[PET-OMAD-S (machine-learned potential)] orthorhombic NiSi (No. 62): volume = 11.8 Å³ per atom [lab value: volume = 12.15 Å³/atom (diffraction)]
[r2SCAN meta-GGA] CdBe₄S₃Se₂(11-20) (No. 160), 7.2 Å thick film: calculated smallest direct gap = 3.154 eV
[r²SCAN+D3(BJ)] Mo₂SSe₃ (No. 156), neutral molybdenum vacancy (VMo) (next to 3 S and 3 Se), 24-atom cell, μ_i = μ_i(pure element): formation energy = 6.09 eV
[MACE-MPA-0+D3(BJ) (machine-learned potential)] SrCaTi2O6 (Fm-3m): volume = 11.8 Å³ per atom
[PET-OMat-S (machine-learned potential)] NiPtAl₁₄ (No. 65): volume = 15.5 Å³ per atom
[DFT (PBE)] LaAgF₄ (No. 166), neutral silver vacancy (VAg), simulation box of 24 atoms: calculated widest gap near the Fermi level = 3.253 eV, calculated gap between filled and empty levels = 0.040 eV
[HSE06@PBE] wurtzite GaN (No. 186): calculated band gap = 3.21 eV [lab value: band gap = 3.42 eV (wurtzite, 300 K)]
[BLYP+D3] InGaSSe, Cd substituting for In in a sheet, 1 in 9 (remark: doubtful): work function = 5.56 eV
[PET-MAD-S 1.6 (machine-learned potential)] Ta2AsP (Imm2), (010) surface, 5.1 Å film: surface energy = 2.77 J/m²
[r2SCAN meta-GGA] β-quartz SiO₂ (remark: doubtful: it includes the strain energy of another functional's geometry): formation energy = -3.04 eV per atom [lab value: SiO2 (amorphous, vitreous): formation enthalpy = -903.49 kJ/mol (298 K)]
[DFT-LDA] Ti₃Co₃GeSi₂ (No. 189): calculated band gap = 0.00 eV
[revTPSS] CsCNS(100) (No. 62), 11.9 Å thick film: electron affinity = 1.07 eV
[DFT (PBE)] HfMo(010) (No. 65), 7.4 Å thick film: work function = 4.27 eV
[DFT (PBEsol)] AuSn₄ (No. 15), neutral hydrogen interstitial defect (Hᵢ), simulation box of 30 atoms: density of states within about 0.4 eV of the Fermi level = 0.387 states/eV per atom
[MACE-MPA-0 (machine-learned potential)] Mg₅ZnGaAl₃O₁₂ (No. 8): shear modulus (Hill average) = 47.18 GPa, Young's modulus (Hill average) = 128.3 GPa, highest zone-centre vibration of the computed cell = 733.3 cm⁻¹, energy of mixing from Zn6GaAl3O12 and Mg6GaAl3O12 in the Cm structure = -4.662 meV/atom, Poisson's ratio (Hill average) = 0.359, longitudinal speed of sound in a polycrystal = 7.704 km/s
[BLYP] YCoGa5 (P4/mmm), Mn substituting for Co, 1 in 4: density of states within about 0.4 eV of the Fermi level = 0.389 states/eV per atom, spin polarisation near the Fermi level = -7.77 %, net spin moment of the cell = 1.108 μB, largest spin moment on one atom = 1.646 μB
[DFT-LDA] GeSnSi₂O₈ (No. 47): hole mass (harmonic mean over directions) = 1.462 m_e, energy of mixing from GeSi3O8 and GeSn3O8 in the Pmmm structure = 114.4 meV/atom
[DFT-LDA] CoCuAl (F-43m): density of states within about 0.4 eV of the Fermi level = 1.149 states/eV per atom, largest spin moment on one atom = 0.001 μB
[r²SCAN+rVV10] MgZn3O4 (P-4m2), P substituting for O (next to 4 Zn), 1 in 16 (remark: doubtful): net spin moment of the cell = 0.333 μB, largest spin moment on one atom = 0.093 μB
[DFT (PBE)] TiGaSb (Fdd2), (100) surface, 5.3 Å film: density of states within about 0.2 eV of the Fermi level = 0.834 states/eV per atom
[r2SCAN meta-GGA] Co₃NiSiGe (No. 6): net magnetic moment = 0.41 μB per atom
[PET-OMAD-S (machine-learned potential)] SnZnSeTe (R3m), (11-20) surface, 8.1 Å film: surface energy = 0.16 J/m²
[DFT (PBEsol)] alpha-quartz GeO₂(0001), 9.5 Å thick film: ionization potential = 8.26 eV
[DFT (PBE)] γ-TaNO(001), 12.9 Å thick film: calculated band gap = 1.69 eV [lab value: bulk TaNO (C2/m): optical gap = 2.15 eV (roughly, at an unstated temperature)]
[PET-MAD-S 1.6 (machine-learned potential)] In₄Al₃GaAs₄Sb₄ (No. 160): elastic constant C44 = 22.47 GPa, highest zone-centre vibration of the computed cell = 346.8 cm⁻¹, energy of mixing from InGaAsSb and InAlAsSb in the R3m structure = 1.087 meV/atom
[DFT (PBEsol)] Ba2FeNbO6 (P4/mmm), Pb substituting for Ba, 1 in 6 (remark: not the ground state): lattice constant a = 3.982 Å, lattice constant c = 8.170 Å, mean distance from the doped site to its 12 nearest neighbours = 2.870 Å, change in volume per atom = -0.573 %
[DFT-LDA] FeAsS(010) (No. 14), 11.2 Å thick film (remark: doubtful): ionization potential = 5.02 eV
[DFT (PBEsol)] Na2Li (Cmcm): density of states within about 0.4 eV of the Fermi level = 0.475 states/eV per atom, Drude plasma energy (mean over directions) = 5.778 eV, resistivity times mean free path, ρλ (mean over directions) = 13.38 10⁻¹⁶ Ω m², energy of mixing from Na and Li in the P63/mmc structure = 39.88 meV/atom
[DFT (PBE)] CaB₆(110) (No. 221), 5.9 Å thick film (remark: doubtful): work function = 5.05 eV [lab value: CaB6 (Pm-3m): work function = 2.9 eV (effective Richardson value, thermionic emission)]
[DFT (PBEsol)] FeAsCl (No. 31), neutral iron antisite on the arsenic site (FeAs), 24-atom cell, μ_i = μ_i(pure element): formation energy = 2.41 eV
[HSE06 hybrid DFT] Na₃Cl₂I(11-20) (No. 164), 8.5 Å thick film: ionization potential = 6.36 eV
[DFT (PBEsol)] pyrite-type RuO₂, neutral oxygen vacancy (VO), simulation box of 24 atoms: density of states within about 0.4 eV of the Fermi level = 0.591 states/eV per atom